DFT results

PET-OMat-S (machine-learned potential) run on Cu₄InBi in F4̄3m finished: volume = 16.5 Å³/atom
MACE-MPA-0 (machine-learned potential) run on CdHgSbCl in P3m1 finished: volume = 35.3 Å³/atom
PET-MAD-S 1.6 (machine-learned potential) run on cadmium diphosphide in Pna2₁ finished: volume = 23.4 Å³/atom; vs expt.: volume = 23.07 Å³/atom (diffraction)
rev-vdW-DF2 run on WMo3Te8 in Imm2, -2.25% uniaxial strain along [100] finished: volume = 25.0 Å³/atom
vdW-DF run on Hg₃S₂Te in P3m1 finished: volume = 32.3 Å³/atom
TPSS run on VW₃Ge₄Si₄ in Imm2 finished: volume = 14.0 Å³/atom
PBE run on ordered Zr₀.₅Ti₀.₅Se₂ in P4̄m2 finished: volume = 23.1 Å³/atom; vs expt.: Zr0.5Ti0.5Se2 (P2/m): volume = 23.13 Å³/atom (diffraction)
PBE run on Cu₂NiSn in F4̄3m, under 10 GPa pressure finished: volume = 13.1 Å³/atom; vs expt.: Cu2NiSn (Fm-3m) at ambient pressure: volume = 13.26 Å³/atom (diffraction)